Calculated properties

PbSn2O6 [P42/mnm]
functional: G0W0 from r²SCAN, before the exciton
computed G0W0 band gap without excitonic effects: 1.82 eV

NbB₃O₇ [Cmm2]
functional: hybrid DFT (HSE06)
computed min. direct gap: 4.34 eV
bandgap calculated with spin–orbit coupling (SOC): 4.26 eV

Co5Pt4 [I4/mmm], (103) surface
functional: DFT (r2SCAN)
γ_surf: 2.18 J m-2

VBiO₄ [P2₁/m]
functional: DFT (r2SCAN)
theoretical density: 5.95 g/cm³
decomposition energy (negative if stable): 18 meV per atom
cohesive energy: 5.15 eV atom⁻¹
measured: VBiO4 (pucherite, Pbcn): density 6.63 g/cm³ (calculated from unit cell, X-ray)

Y₁₃N₁₅ [P4/mmm]
functional: DFT (r2SCAN)
net spin moment: 0.00 Bohr magnetons per atom

Na4IrO5 [I4]
functional: DFT (r2SCAN)
first-step weight loss due to O₂ release: 4.4 %

TaPd3 [Pmmn]
functional: DFT (r2SCAN)
formation enthalpy: -0.48 eV atom⁻¹
measured: TaPd3 (I4/mmm): formation enthalpy -144.4 kJ/mol (direct synthesis calorimetry at 1473 K)

La₄O₅Te [I4̄m2]
functional: DFT (r2SCAN)
elastic shear modulus: 39 GPa
elastic modulus (E): 101 GPa

TaGa2 [I4/mmm]
functional: DFT (r2SCAN)
theoretical density: 10.99 g/cm³
decomposition energy (negative if stable): 294 meV per atom
cohesive energy: 4.51 eV atom⁻¹
electronic DOS g(EF): 0.64 per eV per atom

β-MnO₂ [P4₂/mnm]
functional: r²SCAN+U
elastic shear modulus: 118 GPa
elastic modulus (E): 305 GPa

AgBiS2 [P3m1]
functional: DFT (r2SCAN)
cell volume per atom: 24.6 A^3/atom
measured: AgBiS2 (P-3m1): volume 22.79 Å³/atom (diffraction)

KNa3GeNb2TeO12 [C2/m]
functional: DFT (r2SCAN)
elastic shear modulus: 79 GPa
elastic modulus (E): 196 GPa

Hf₂Al₂O₇ [Fd3̄m], (331) facet
functional: DFT-PBEsol
remark: perhaps lowered by a distortion
γ_surf: 1.00 J m-2

L12 Ga₃Sc, Hᵢ defect
functional: DFT (r2SCAN)
Eb of one added H atom: -0.81 eV
V(host + one H atom) − V(host): 6.9 Å^3
net cell magnetic moment change ΔM for one added H atom: 0.00 μ_B

Be₂LaKSi₂ [P3̄m1], face: (0 0 1)
functional: DFT (r2SCAN)
mean specific surface energy of the Wulff polyhedron: 0.69 J m-2
largest {hkl} Wulff area fraction: 41 %
flatness of the equilibrium crystal habit: 1.35
elongation of the equilibrium crystal habit: 1
ECS sphericity: 0.92
nanoparticle formation energy (size 5 nm): -0.083 eV atom⁻¹

Al₃MnTa₂ [P6₃/mmc]
functional: DFT (r2SCAN)
cell volume per atom: 15.2 A^3/atom

ZrY₂Ba₂Li₃KO₉ [C222₁]
functional: DFT (r2SCAN)
bulk modulus B: 93 GPa

Sc2MgZrAs4 [I4/mmm]
functional: DFT (r2SCAN)
bulk modulus B: 90 GPa

Ir₇CuLa₁₆O₄₈ [P1̄]
functional: r²SCANh
cell volume per atom: 14.5 A^3/atom

orthorhombic perovskite SnSrO₃ [Pnma], Va_O defect
functional: r²SCAN, against HSE06's band edges
donor level below the CBM: 0.79 eV
deepest defect level measured from the nearest band edge: 0.99 eV

La2CdAs2P2 [P21]
functional: DFT (r2SCAN)
theoretical density: 5.70 g/cm³
decomposition energy (negative if stable): 54 meV per atom
cohesive energy: 4.15 eV atom⁻¹

Zr₂HfGe [P4₂/n], (111) facet
functional: DFT (r2SCAN)
γ_surf: 1.91 J m-2

AlAu [P4/nmm], (110) facet, slab: large
functional: RPBE
ΔE_O (RPBE): 0.29 eV

BiTlLi₄O₆ [C2]
functional: G0W0 with spin-orbit coupling
computed Eg: 2.41 eV

BaLaZnTaO6 [P21]
functional: hybrid DFT (HSE06)
formation enthalpy: -2.91 eV atom⁻¹

kesterite SnCdAg₂Se₄, (100) facet
functional: the study of adsorption in HSE06+D4 (starting from r²SCAN+rVV10's structures)
sulfur adsorption energy E_ads at the HSE06-D4 level: -0.40 eV
HSE06-D4 adsorption energy of O relative to that of S: 1.92 eV

ScTa3N6 [C2/m], interstitial He
functional: DFT (r2SCAN)
Eb of one added He atom: -0.10 eV
V(host + one He atom) − V(host): -0.1 Å^3
net cell magnetic moment change ΔM for one added He atom: 0.00 μ_B

GaCuNi₂ [I4/mmm]
functional: DFT (r2SCAN)
net spin moment: 0.00 Bohr magnetons per atom

Cu₂KH₃P₂O₈F₂ [C2/m]
functional: DFT (r2SCAN)
computed Eg: 1.47 eV

InKTe₂ [I4/mcm]
functional: r²SCAN+rVV10
bulk modulus B: 22 GPa

TcB₃O₈ [P2₁]
functional: hybrid DFT (HSE06)
computed min. direct gap: 3.88 eV

SnHf₇O [P3m1]
functional: DFT (r2SCAN)
cell volume per atom: 19.8 A^3/atom